Simulation summary

* rhombohedral V3Cr3Ge2 in R32, (0001) in-plane biaxial strain of +0.8%: PET-OMat-S (machine-learned potential) cell volume per atom 13 A^3/atom
* trigonal TaNbSi3C5 in P3m1: SevenNet-0 (machine-learned potential) cell volume per atom 12 A^3/atom
* trigonal BaLuP2O8 in P-3m1, 8 GPa: HSE06 cell volume per atom 14 A^3/atom
* Fe2CoNiB4 in Pm, Amm2 order: r2SCAN cell volume per atom 8 A^3/atom
* orthorhombic Ta2FeCo2 in Immm: PBEsol cell volume per atom 13 A^3/atom
* USi3 in Pm-3m, +1.5% biaxial strain in the (001) plane: PET-OMat-S (machine-learned potential) cell volume per atom 17 A^3/atom [expt.: unstrained USi3 (Pm-3m): volume = 16.44 Å³/atom (diffraction)]
* Ti5Al11 in P4mm, +1.2% uniaxial strain along [110]: PBEsol cell volume per atom 16 A^3/atom
* rhombohedral Fe3Ni4 in R3: MACE-MPA-0 (machine-learned potential) cell volume per atom 11 A^3/atom